Compound	Symmetry	Case	measured	Functional	Remark	Result
CO$_2$ (carbon dioxide)	Pbcn	-	-	r2SCAN+D3(BJ)	-	electron effective mass 0.71 mₑ
CoB	Pnma	-	-	WC	doubtful: the average over energy may be far from the value at the Fermi level itself, and can even change the other way	mean density of states in a window of roughly ±0.2 eV centred on E$_F$ 0.210 states/eV per atom
Sc$_2$Te$_3$ (scandium(III) telluride)	Fddd	at 2 GPa	Sc2Te3 (Fddd) at ambient pressure: volume 29.41 Å³/atom (298 K, diffraction)	PET-OMAD-S (machine-learned potential)	-	volume 27.2 Å³/atom
chalcopyrite zinc silicon phosphide	-	-2.4% (110) biaxial strain	-	HSE06	-	volume 18.5 Å³/atom
PtNi$_2$CuAl$_4$	P4mm	-	-	MACE-MPA-0 (machine-learned potential)	-	bulk modulus 168 GPa
V$_2$B	I4/mcm	at 20 GPa	-	r2SCAN	-	mean density of states in a window of roughly ±0.2 eV centred on E$_F$ 0.531 states/eV per atom
PdCo2Pt5Ni2	P2/m	-1% uniaxial strain along [100]	-	PBEsol	-	mean density of states in a window of roughly ±0.2 eV centred on E$_F$ 1.181 states/eV per atom; spin polarisation near the Fermi level -45.72 %; largest atomic spin magnetic moment 1.922 Bohr magnetons; E(ε) − E(0) 1.355 meV atom⁻¹; uniaxial stress (tension positive) -3.087 GPa
TaV$_2$Si$_6$	C222	-	-	r2SCAN	-	mean density of states in a window of roughly ±0.2 eV centred on E$_F$ 0.444 states/eV per atom
MnFe$_5$Cd$_4$	P4/mmm	-	-	LDA	without LO-TO splitting	highest phonon wavenumber at q = 0 (without LO–TO splitting) 239 1/cm
Ta10Nb3	P-1	at 12 GPa	-	PBEsol	-	mean density of states in a window of roughly ±0.4 eV centred on E$_F$ 1.252 states/eV per atom
Na$_2$MnF$_6$	C2/m	fixed Ag$_2$MnF$_6$ cell	-	MGGAC	-	magnetic moment per atom 0.33 μ_B/atom
Sr3V2O8	C2	+1.6% biaxial strain in the (001) plane	unstrained Sr3V2O8 (R-3m): optical gap 3.75 eV (powder, diffuse reflectance edge)	DD-r2SCANH	-	theoretical E$_g$^dir 6.558 eV